Calculated properties

| Formula | Space group | System | Functional | Remark | Result | lab value |
|---|---|---|---|---|---|---|
| indium gallium aluminum selenide (InGaAl2Se6) | Cm | +2.4% biaxial strain in (001), no Poisson relaxation | r2SCAN | - | E(ε) − E(0) 8.768 meV per atom; avg. in-plane stress (+ = tension) 2.047 GPa | - |
| B2 LaMg | - | - | WC | - | stiffness matrix element C44 38.50 GPa; ν_VRH 0.260; longitudinal acoustic velocity (polycrystalline average) 3.813 km s⁻¹; transverse sound velocity v_t of the polycrystalline aggregate 2.171 km s⁻¹; θ_D from elastic constants 231.1 K | - |
| Li2MgSb2O7 | I4/mmm | at 12 GPa | PBE | - | unit-cell edge length a 3.875 angstrom; cell length c 16.85 angstrom; density 5.166 g/cm3; mean distance to the closest neighbouring atom 1.989 angstrom; minimum first-shell coordination distance d_min of O 1.904 angstrom; largest O–ligand distance in the first coordination shell 1.974 angstrom | - |
| TiReS4 | P-6m2 | at 1.5 GPa | PBEsol | - | near-Fermi-level density of states (DOS, window half-width ≈ 0.2 eV) 0.748 states/eV per atom; maximum atom-resolved spin moment 0.000 μB | - |
| GaAl3AsSb3 | Cm | - | HSE06@PBE | - | calculated direct gap E_g,dir 1.025 eV | - |
| TiMoAl | P3m1 | - | EAM (force field) | without LO-TO splitting | highest phonon wavenumber at q = 0 (without LO–TO splitting) 236 1/cm | - |
| MoS2Se2W | P3m1 | uniaxial ε_[11-20] = +2%, ε_⊥ = 0 | PET-OMAD-S+D3(BJ) (machine-learned potential) | - | E(ε) − E(0) 4.826 meV per atom; σ_uniaxial (tensile > 0) 4.365 GPa | - |
| zinc-blende GeSi | - | [110]–[001] shear strain: +3.6% | PBE | without LO-TO splitting | highest phonon wavenumber at q = 0 (without LO–TO splitting) 406 1/cm | Si0.5Ge0.5 (diamond-type random alloy, Fd-3m): highest zone-centre phonon 490 cm⁻¹ (film, 300 K, Raman scattering) |
| BaSr2Sn3O9 | P4/mmm | -0.8% biaxial strain in the (001) plane | r2SCAN | - | calculated direct gap E_g,dir 2.881 eV | - |
| Pt-Al compound Pt2Al3 | P-3m1 | - | PBE | - | ΔE_f -0.99 eV atom⁻¹ | formation enthalpy -475 kJ/mol (quoted from the de Boer and Pretorius compilations) |
| NbTi3Si4 | Pmmm | - | PET-OMat-S (machine-learned potential) | - | ΔE_f -0.49 eV atom⁻¹ | - |
| Br3Cl3Cs2Mo | R3m | - | PBE | - | cell volume per atom 35.4 Å^3/atom | - |
| MnO2S2Ta | Pm | P = 8 GPa | PW91 | doubtful | cell volume per atom 14.4 Å^3/atom | - |
| Os2Si3 | Pbcn | +3% biaxial strain in the (001) plane, other dimensions held | PET-MAD-S 1.6 (machine-learned potential) | - | E(ε) − E(0) 34.31 meV per atom; avg. in-plane stress (+ = tension) 12.51 GPa | - |
| sodium cobalt manganese oxide (Na2CoMnO4) | I-4m2 | - | PBEsol | doubtful | near-Fermi-level density of states (DOS, window half-width ≈ 0.2 eV) 0.399 states/eV per atom; spin polarisation near the Fermi level -7.76 % | - |
| cubic double perovskite Ba2BiO6Ta | - | uniaxial ε_[001] = +1.5%, ε_⊥ = 0 | PET-MAD-S 1.6+D3(BJ) (machine-learned potential) | - | wavenumber of the lowest-lying optical phonon at the Brillouin zone centre (negative if imaginary) -145.4 1/cm | - |